First-principles data

MACE-MPA-0 (machine-learned potential) gives HfGeO4 (P-421m) (remark: without LO-TO splitting) a highest zone-center phonon frequency of 780 cm-1.
PBE gives CsRbZrF6 (P-3m1) (remark: doubtful: the result may have an error that comes from the set-up or the analysis) a mean electron effective mass of 4.51 m_e.
rev-vdW-DF2 gives 3R-WS2 (R3m) a computed smallest direct gap of 1.925 eV. Experiment gives it a smallest direct gap of 2.06 eV (3R, 77 K, A exciton transition energy, exciton binding not added).
PBEsol gives monoclinic MgZnSi2O6 (Cm) a mean distance from the Si site to its 4 nearest neighbours of 1.661 Å.
PBEsol gives orthorhombic Ca2Si (Pnma) (-3% [010] uniaxial strain, lateral dimensions fixed) (remark: without LO-TO splitting) a highest zone-center phonon frequency of 275 cm-1.
RPBE predicts that LuAu2In (Fm-3m) has a computed band gap of 0.0 eV.
PBE predicts that cubic NbAs (Fm-3m) has a density of states within about 0.2 eV of the Fermi level of 0.877 states/eV per atom and a mean Fermi velocity of 5.413 10⁵ m/s.
PBEsol predicts that hexagonal MgZn (P-6m2) (remark: doubtful: it includes the strain energy of another functional's geometry) has an energy relative to the P63/mmc structure of 83.88 meV/atom.
PBE predicts that a 2D sheet of LaYGeI2 (remark: doubtful) has an electron affinity of 4.5 eV.
MACE-MPA-0 (machine-learned potential) predicts that B2 WMo (Pm-3m) (at 6 GPa) has an enthalpy relative to the CuPt type structure of -408.1 meV/atom.
PBEsol gives α-CsCl (-0.75% (001) biaxial strain) a volume of 33 Å³/atom. Experimentally, unstrained CsCl (Pm-3m) has a volume of 35.04 Å³/atom (diffraction).
GFN1-xTB (tight binding) predicts that monoclinic GeSi2 (C2/m) (-3% (001) biaxial strain) (remark: without LO-TO splitting) has a highest zone-center phonon frequency of 467 cm-1.